First-principles data

## NaAl$_2$Ge (P4/nmm)
DFT-r2SCAN results
E$_{form}$: -0.16 eV/atom

## Na$_3$HS (R$\bar{3}$c)
DFT-r2SCAN results
E$_{form}$: -0.83 eV/atom

## KSn$_2$F$_5$ (I4/mmm)
r2SCAN+rVV10 results
E$_{form}$: -2.64 eV/atom

## ThMnRh$_2$ (Fm$\bar{3}$m)
DFT-r2SCAN results
E$_{form}$: -0.60 eV/atom

## PbPt$_2$Se$_3$ (P4$_1$2$_1$2)
DFT-r2SCAN results
E$_{form}$: -0.42 eV/atom

## ZrNb$_6$ (I4/mmm)
DFT-PBEsol results
E$_{form}$: 0.03 eV/atom

## KSbS2 (C2/c)
vdW-DF-cx results
E$_{form}$: -0.78 eV/atom

## Li$_3$ScF$_6$ (R$\bar{3}$), no spin
DFT-r2SCAN results
E$_{form}$: -3.59 eV/atom

## TlCuHfSe$_3$ (Cmcm)
DFT-HSE06 results
E$_{form}$: -1.00 eV/atom

## Ti$_4$In$_2$CN (P$\bar{3}$m1)
DFT-r2SCAN results
E$_{form}$: -1.00 eV/atom

## CaNi2As2 (I4/mmm)
DFT-PBE results
E$_{form}$: -0.67 eV/atom

## alpha-quartz-type BAsO$_4$
DFT-PBEsol results
E$_{form}$: -1.72 eV/atom

## Ba2Sc2Pb2O (I4/mmm)
DFT (LDA) results
E$_{form}$: -1.40 eV/atom

## FeSeS (P2$_1$3)
DFT-r2SCAN results
E$_{form}$: -0.37 eV/atom

## AgI (P$\bar{6}$m2)
r2SCAN+rVV10 results
E$_{form}$: -0.13 eV/atom
experiment: AgI (P63mc): formation enthalpy = -62 kJ/mol (at 298 K, from a thermochemical table)

## L21 ScCu$_2$In
DFT-r2SCAN results
E$_{form}$: -0.36 eV/atom

## PaSb$_2$ (P4/nmm)
DFT-r2SCAN results
E$_{form}$: -0.63 eV/atom

## ZnS$_3$ (Fdd2)
DFT-r2SCAN results
E$_{form}$: -0.22 eV/atom

## ZnPtUO6 (P312)
DFT-HSE06 results
E$_{form}$: -1.89 eV/atom

## BeB2C2 (Pmmn)
DFT-r2SCAN results
E$_{form}$: -0.15 eV/atom

## Pt$_2$CdBi (P$\bar{6}$m2)
DFT-r2SCAN results
E$_{form}$: -0.30 eV/atom

## MoNiB$_2$ (Amm2)
DFT-r2SCAN results
E$_{form}$: -0.32 eV/atom

## MgTe (F-43m)
DFT-r2SCAN results
E$_{form}$: -1.06 eV/atom
experiment: MgTe (wurtzite, P63mc): formation enthalpy = -209.3 kJ/mol (298 K)

## Cu$_6$TaVSe$_8$ (P$\bar{4}$m2)
DFT-r2SCAN results
E$_{form}$: -0.59 eV/atom

## cubic Cs$_2$ZrI$_6$
r2SCAN+rVV10 results
E$_{form}$: -1.47 eV/atom

## LiPd2In (Fm-3m)
DFT-r2SCAN results
E$_{form}$: -0.62 eV/atom

## Lu$_3$In$_3$GeF$_{22}$ (R$\bar{3}$)
DFT-r2SCAN results
E$_{form}$: -3.41 eV/atom

## Li2SnO3 (C2/m)
DFT-r2SCAN results
E$_{form}$: -2.06 eV/atom

## LuAgMgS3 (P3m1)
DFT-r2SCAN results
E$_{form}$: -1.53 eV/atom

## K$_3$AuHgC$_{16}$ (P$\bar{6}$m2)
DFT-r2SCAN results
E$_{form}$: -0.10 eV/atom

## Be2ZnAs2 (P-3m1)
DFT-r2SCAN results
E$_{form}$: -0.11 eV/atom

## CsCu$_3$Te$_3$ (Pm$\bar{3}$n)
r2SCAN+rVV10 results
E$_{form}$: -0.41 eV/atom